Within SCAN, rutile zinc(II) fluoride is found to have a single-crystal elastic constant C33 of 234 GPa, a single-crystal elastic constant C44 of 40.7 GPa and a single-crystal elastic constant C66 of 89.8 GPa. Measurements on ZnF2 (P42/mnm) find a C33 of 192.2 GPa, a C44 of 39.5 GPa and a C66 of 80.7 GPa.